First-principles data

compound  space group  case  functional  remark  result  lab value
PdRb$_2$F$_6$  #225  -  DFT (LDA)  -  theoretical smallest direct gap 2.131 eV  -
hexagonal WC  -  -  DFT (LDA)  -  volume 10.1 Å³ per atom  volume = 10.38 Å³/atom (diffraction)
CuAu-ordered GaAlAs2  P-4m2  -1.2% uniaxial strain along [001]  SevenNet-l3i5 (machine-learned potential)  -  volume 23.7 Å³ per atom  -
GaAuLi$_2$  #216  -  PET-OMAD-S (machine-learned potential)  without LO-TO splitting  highest zone-center phonon frequency 399 cm⁻¹  -
ZnTe  #216  under 1 GPa  SevenNet-l3i5+D3(BJ) (machine-learned potential)  -  volume 27.8 Å³ per atom  ZnTe (F-43m) at ambient pressure: volume = 28.22 Å³/atom (diffraction)
Y3TiN4  Pm-3m  -  DFT (PBEsol)  -  elastic Debye temperature 686.6 K  -
hexagonal La$_2$O$_3$  #164  -  DFT (PBEsol)  without LO-TO splitting  highest zone-center phonon frequency 439 cm⁻¹  highest zone-centre phonon = 408 cm⁻¹ (single crystal, Raman spectroscopy)
HgCd$_2$S$_3$  #44  -  DFT (PBEsol)  -  bulk modulus 61 GPa  -